A sheet of BiSbTe3 in C2/m (1 layer) was studied in PBE+D3(BJ), where its electron affinity χ equals 4.24 eV.
Within PET-OMat-S (machine-learned potential), V substituting for Nb in NbSi3C4 in P3m1 (1 in 4) is found to have a substitution energy of -0.41 eV.
Neutral interstitial boron in tetrataenite (NiFe) (supercell size: 32 atoms) was studied in PBEsol, where its density of electronic states g(E) within roughly 0.4 eV on either side of the Fermi level equals 0.825 states/eV per atom, its spin polarization near the Fermi level equals -30.12 %, its net spin magnetisation per cell equals 49.23 μB and its largest single-site spin moment (m_max) equals 2.569 μB.
Experimentally, Si3N4 (phase not stated) has a mean surface energy of 1.8 J/m² (clean powder). the β-silicon nitride(0001) surface (4.4 Å thick film) was studied in PBE (remark: doubtful: it includes the strain energy of another functional's geometry), where its E_surf equals 2.83 J m-2.
A neutral vacant indium site (next to 4 P) in In6P5As in C222 (supercell size: 24 atoms) was studied in LDA, where its calculated HOMO-LUMO gap equals 0.000 eV.
Neutral antisite aluminum on the iridium sublattice in B2 IrAl in Pm-3m (Al-rich case, periodic cell with 32 atoms) was studied in PBE (remark: doubtful: it includes the strain energy of another functional's geometry), where its energy of formation equals 0.29 eV.
A (111) film of Pt3Zn (about 9 Å thick, with Ga for the outermost Zn) was studied in PBE, where its density of electronic states g(E) within roughly 0.2 eV on either side of the Fermi level equals 0.841 states/eV per atom.
the lanthanum diantimonide(110) surface in Cmce (4.5 Å thick film) was studied in PBE, where its average nearest-neighbor distance equals 3.015 Å, its slab thickness between the outermost nuclei equals 4.827 Å and its min. internuclear distance equals 2.865 Å.
Within SCAN, gold at the palladium position in Co2PtPdSi2 in P-4m2 (on 1 of 4 sublattice sites) is found to have a density of electronic states g(E) within roughly 0.4 eV on either side of the Fermi level of 0.417 states/eV per atom.
Measurements on NaPb3 (Pm-3m) find a = 4.87 Å (L1_2). NaPb3 in Pm-3m was studied in PBEsol, where its a-axis lattice constant equals 4.851 Å, its theoretical density equals 9.375 g/cc, its average nearest-neighbor distance equals 3.430 Å and its min. internuclear distance equals 3.430 Å.
Fe substituting for Ni (next to 8 Al) in MnNi3Al2 in P4/mmm (1 in 12) was studied in r2SCAN, where its density of electronic states g(E) within roughly 0.4 eV on either side of the Fermi level equals 0.457 states/eV per atom, its spin polarization near the Fermi level equals -24.41 %, its net spin magnetisation per cell equals 20.66 μB and its largest single-site spin moment (m_max) equals 3.815 μB.
Within LDA, a slab cut parallel to the (11-20) plane of InGaNAs (slab thickness of about 7 Å, surface indexed in the ordered cell) is found to have an electron affinity χ of 4.58 eV.
A neutral Na vacancy in Na2Sb4O11 in R-3c (34-atom cell) was studied in r2SCAN, where its average outward movement of the atoms coordinating the defect site equals 0.051 Å and its largest displacement magnitude among host-lattice atoms equals 0.070 Å.
the hexagonal palladium silicide(10-10) surface (22.4 Å thick film) was studied in PBEsol, where its density of electronic states g(E) within roughly 0.2 eV on either side of the Fermi level equals 0.240 states/eV per atom.
Within rVV10, an atomically thin sheet of SnGeBr2I2 in P2/m (thickness of 3 layers) is found to have a calculated E_gap of 1.59 eV.
Within rev-vdW-DF2, a sheet of Sn2Ge2SSe3 in Pm (1 layer) is found to have a conduction-band effective mass of 0.21 mₑ.
Within PBE+D3(BJ), Tl6Al4Ga2S3Se9 in Cm is found to have an atomic volume of 26.9 Å3/atom.
Experimentally, Cd (phase not stated) has a mean surface energy of 0.67 J/m² (573 K). Within PBEsol, the (0001) surface of hcp Cd in P63/mmc (16.9 Å film) is found to have an E_surf of 0.34 J m-2.
Within PBE, a slab cut parallel to the (100) plane of Al3P2As (roughly 8 Å in thickness, a {110} face of the cubic parent, outermost arsenic substituted with nitrogen) is found to have a calculated min. direct gap of 1.596 eV.
Within LDA, the (100) surface of Ag3Sn in Pmmn (4.7 Å film) is found to have a density of electronic states g(E) within roughly 0.2 eV on either side of the Fermi level of 0.495 states/eV per atom.
In experiments on HgTe (F-43m), a = 6.463 Å (zincblende, 300 K) and the density is 8.076 g/cm³ (zincblende, 300 K). cubic mercury telluride in F-43m was studied in PBE, where its a-axis lattice constant equals 6.657 Å, its theoretical density equals 7.389 g/cc, its average nearest-neighbor distance equals 2.883 Å and its min. internuclear distance equals 2.883 Å.
Within PBE, the aluminum tantalate(110) surface in I41md (6.9 Å thick film) is found to have an E_surf of 1.04 J m-2.
Ag2NiSn in Pmn21 was studied in PET-OMat-S (machine-learned potential), where its E_form equals 0.04 eV/atom.
Within PBEsol, the TiTa2NbO8(010) surface in Imm2 (10.3 Å thick film) (remark: doubtful) is found to have a largest single-site spin moment (m_max) of 0.323 μB.
In substituting for Si in HgSiN2 in R3m (1 in 7) was studied in SCAN (remark: doubtful: the average over energy may be far from the value at the Fermi level itself, and can even change the other way), where its density of electronic states g(E) within roughly 0.4 eV on either side of the Fermi level equals 0.192 states/eV per atom.
N substituting for O (site 4 of 4) in PbGe2SiO8 in C2 (12.5% N) was studied in r2SCAN, where its net spin magnetisation per cell equals 1 μB and its largest single-site spin moment (m_max) equals 0.358 μB.
Within PBE0@PBE, an atomically thin sheet of CdPbO2 in P4mm (thickness of 2 layers) is found to have a calculated E_gap of 3.23 eV.
the GeSiN2O(100) surface in P21 (4.8 Å thick film) was studied in PBE, where its calculated min. direct gap equals 2.751 eV.
Within SevenNet-0 (machine-learned potential), Ga2Al2As3P in Fmm2 is found to have an atomic volume of 22.9 Å3/atom.
Within MACE-MPA-0 (machine-learned potential), the TiMo5(101) surface in P4/mmm (6.0 Å thick film) is found to have an E_surf of 2.99 J m-2.
A neutral vacant carbon site in Re2C in P63/mmc (Re-rich case, periodic cell with 24 atoms) was studied in PBEsol, where its energy of formation equals 1.52 eV.
Measurements on undoped MgGeO3 (Pbca) find an optical gap of 5.68 eV (polycrystal, 295 K, diffuse reflectance). Within PW91, a neutral Ge vacancy in ilmenite-type MgGeO3 in R-3 (40-atom cell) is found to have a calculated maximum gap around the Fermi energy of 3.082 eV and a calculated HOMO-LUMO gap of 0.000 eV.